Calculated properties

crystal, space group, case, method, electron work function [eV], experimental value
(10-10)-oriented Hf2ZrCN2 surface, P-3m1, film 8.4 angstroms in thickness, DFT (PBE), 3.82, -
(11-20)-oriented PdGa2Al2Ge surface, R3m, film 8.6 angstroms in thickness, DFT (PBE), 4.26, -
(11-20)-oriented Y2C electride surface, R-3m, film 3.6 angstroms in thickness, DFT (PBE), 2.66, "Y2C (R-3m): work function 2.9 eV (polycrystal, photoelectron spectroscopy)"
(11-20)-oriented TiMoN2 surface, P-6m2, film 8.5 angstroms in thickness, DFT (PBE), 3.64, -
(100)-oriented PtNi3Al4 surface, Cmmm, film 11.6 angstroms in thickness, DFT (PBEsol), 4.35, -
(110)-oriented ordered W0.5Mo0.5Si2 surface, Cmme, film 3.9 angstroms in thickness, DFT (PBE), 4.87, -
(010)-oriented ordered PtGe0.5Si0.5 surface, Pmc21, film 12.2 angstroms in thickness, DFT (PBE), 4.62, -
(001)-oriented CoNiAl2 surface, P21, film 13.7 angstroms in thickness, DFT (PBE), 4.46, -